DFT results

When Li2SrSnS4 in I-42m is calculated with CHGNet 0.3.0 (machine-learned potential), the atomic volume is 22.6 Å³/atom. In the lab, it shows a volume of 21.94 Å³/atom (296 K, diffraction). When In3GaSbAs3 in Pmm2 (under biaxial strain of +1% in the (001) plane) is calculated with PET-OMat-S+D3(BJ) (machine-learned potential), the atomic volume is 28.9 Å³/atom. We ran DFT-LDA on Ni in Fm-3m and found that its atomic volume is 10.1 Å³/atom. In the lab, it shows a volume of 10.94 Å³/atom (diffraction). We ran GGA-PBE on half-Heusler LuPtBi in F-43m and found that its atomic volume is 25.1 Å³/atom. We ran PET-OMat-S (machine-learned potential) on delta-MoN in P6_3mc (under biaxial strain of +1% in the (0001) plane) and found that its atomic volume is 10.2 Å³/atom. Experimentally, unstrained MoN (P63mc) has a volume of 10.01 Å³/atom (diffraction). When Si3CO8 in C2 is calculated with GGA-PBEsol, the atomic volume is 11.7 Å³/atom. We ran SevenNet-0 (machine-learned potential) on AlBNSb in Cm (-2.25% uniaxial strain along [010]) and found that its atomic volume is 16.2 Å³/atom. When D022 HfAl3 is calculated with PET-MAD-S 1.6 (machine-learned potential), the atomic volume is 17.0 Å³/atom. We ran WC on MoAl2 in I4/mmm and found that its atomic volume is 15.2 Å³/atom. When Ni11Ge2Te4 in P4mm (under biaxial strain of +2% in the (001) plane) is calculated with rVV10, the atomic volume is 16.1 Å³/atom. When NaLaRu2O6 in Amm2 (under biaxial strain of +3% in the (001) plane) is calculated with MACE-MPA-0 (machine-learned potential), the atomic volume is 12.4 Å³/atom. We ran MACE-MPA-0 (machine-learned potential) on 6R-CaSi2 and found that its atomic volume is 21.6 Å³/atom. As measured, CaSi2 (P-3m1) has a volume of 22.25 Å³/atom (diffraction).